First-principles data

DFT (r2SCAN) predicts that Ir2PdGa (P4/mmm, #123) has a density of states within about 0.2 eV of the Fermi level of 0.718 states/eV per atom and a mean Fermi velocity of 3.793 10⁵ m/s.
MS2 predicts that W3Nb (Pm-3n) (remark: doubtful) has a density of states within about 0.2 eV of the Fermi level of 0.675 states/eV per atom.
MACE-MPA-0 (machine-learned potential) gives In4SiGe3O14 (R-3m, #166) (remark: doubtful: the cell and its end members may not have kept one structure) an energy of mixing from In2Si2O7 and In2Ge2O7 in the Fd-3m structure of -1.192 meV/atom.
revTPSS predicts that LaZnGa (P4/nmm) has an energy of formation of -0.4 eV/atom.
HISS+SOC gives AgBiOTe (P4/nmm, #129) a computed band gap of 0.5 eV.
HISS gives Au3BiSe4 (C2/m, #12) a volume of 24 Å³/atom.
PET-MAD-S 1.6 (machine-learned potential) gives YCuZnAl2 (I4mm, #107) an energy of formation of -0.5 eV/atom.
DFT-LDA gives LiTlZrF6 (P312, #149) (+3% biaxial strain in the (0001) plane) a computed band gap of 5.3 eV.
HSE06+D3(BJ) predicts that Ta3NbTe8 (R-3m) has a volume of 25 Å³/atom.
optB88-vdW gives Rb2PtF4Cl2 (I4/mmm) a volume of 20 Å³/atom.
DFT (r2SCAN) gives HfSc3Ta4Ga4 (I4mm, #107) (-4.5% uniaxial strain along [100]) a computed band gap of 0.0 eV.
r2SCAN+D3(BJ) gives ZrS2 (P63mc) (+1% uniaxial strain along [11-20]) (remark: without LO-TO splitting) a top optical phonon of 350 cm-1. In experiments on unstrained ZrS2 (P-3m1), the highest zone-centre phonon is 335 cm⁻¹ (Raman at room temperature).
PET-MAD-S 1.6 (machine-learned potential) predicts that Nb5W (C2/m, #12) has an energy of formation of 0.0 eV/atom.
PET-MAD-S 1.6 (machine-learned potential) gives NaLi2Tl2Br5 (Cm, #8) a bulk modulus of 20 GPa.
DFT (PBEsol) gives Ga3Al3Sb4As2 (P3m1, #156) (remark: doubtful: the gap is so narrow that the bands may be inverted) a hole mass (harmonic mean over directions) of 0.101 m_e.
OFR2 predicts that Ta4WN5 (P-6m2, #187) has an energy of formation of -1.2 eV/atom.
AM05 predicts that BeSO4 (I-4, #82) (at 1.5 GPa) has a computed smallest direct gap of 7.441 eV.
PET-OMat-S (machine-learned potential) gives CsMgAgTe2 (I-4m2) a bulk modulus of 19 GPa.
PET-OMat-S (machine-learned potential) predicts that Cs2Mg2CuAgSe4 (C2/m, #12) (remark: doubtful: the cell and its end members may not have kept one structure) has an energy of mixing from CsMgCuSe2 and CsMgAgSe2 in the Cmme structure of -0.776 meV/atom.
hybrid DFT (HSE06) predicts that CdAs2 (I4122, #98) (-1.5% biaxial strain in the (110) plane) has a lowest optical phonon at the zone centre (negative if imaginary) of 51.86 cm⁻¹.
DFT (PBEsol) gives In2GaBSb2As2 (Pmm2, #25) an energy of formation of 0.1 eV/atom.
DFT (r2SCAN) predicts that Hf2Co (I4/mcm, #140) has a density of states within about 0.2 eV of the Fermi level of 0.939 states/eV per atom.
MACE-MPA-0 (machine-learned potential) gives Cd6Te5Se (Cm, #8) a volume of 36 Å³/atom.
DFT (PBEsol) gives InGa2Sn (P4/mmm, #123) a density of states within about 0.2 eV of the Fermi level of 0.448 states/eV per atom, an elastic constant C11 of 70.75 GPa, an elastic constant C12 of 37.13 GPa, an elastic constant C13 of 47.04 GPa, an elastic constant C33 of 73.91 GPa and an elastic constant C44 of 5.12 GPa.
DFT (r2SCAN) gives Hg3Zn2Te5 (Imm2) a lattice constant a of 4.503 Å, a lattice constant b of 22.53 Å, a lattice constant c of 6.409 Å, a density of 7.000 g/cm³ and a mean distance to the nearest neighbour of 2.710 Å.
PET-MAD-S 1.6 (machine-learned potential) predicts that TiTaCuC (R3m, #160) has a bulk modulus of 160 GPa.
DFT (r2SCAN) predicts that LaGa2AlSb4 (C2/m, #12) has a lowest optical phonon at the zone centre (negative if imaginary) of -89.74 cm⁻¹.
DFT (PBEsol) predicts that ScPtPd2 (P4/mmm, #123) (at 10 GPa) has a volume of 15 Å³/atom.
DFT (PBEsol) gives LaYAl2 (Amm2) (on the lattice of LaYGa2) a density of states within about 0.2 eV of the Fermi level of 0.972 states/eV per atom, a mean Fermi velocity of 2.320 10⁵ m/s, a Drude plasma energy (mean over directions) of 2.484 eV and a resistivity times mean free path, ρλ (mean over directions) of 23.07 10⁻¹⁶ Ω m².
BEEF-vdW gives Sc2InAlN4 (C2/m, #12) a bulk modulus of 188 GPa.
MACE-MPA-0 (machine-learned potential) predicts that NiAuIn (Imma, #74) (+3% uniaxial strain along [010], other dimensions held) has an energy relative to the unstrained cell of 5.536 meV/atom and a uniaxial stress, positive in tension of 3.010 GPa.
DFT-LDA predicts that ScBiAs2Se4Te2 (Cm) (remark: doubtful: it includes the strain energy of another functional's geometry) has an energy of mixing from ScAs3Se4Te2 and ScBi3Se4Te2 in the Cm structure of -8.808 meV/atom.